{"formula": "tetragonal ScPdGaAl4", "sg": "#123", "xc": "revTPSS", "cell volume per atom [Å^3/atom]": 16.9}
{"formula": "tetragonal CdSnS2", "sg": "#123", "xc": "r2SCAN", "cell volume per atom [Å^3/atom]": 22.2}
{"formula": "PbCl3", "sg": "Fm-3m", "xc": "vdW-DF", "cell volume per atom [Å^3/atom]": 43.7}
{"formula": "β-cristobalite SiO2", "sg": "#122", "xc": "PET-OMAD-S (machine-learned potential)", "cell volume per atom [Å^3/atom]": 15.3, "experimental value": "SiO2 (P3221): volume 13.03 Å³/atom (diffraction)"}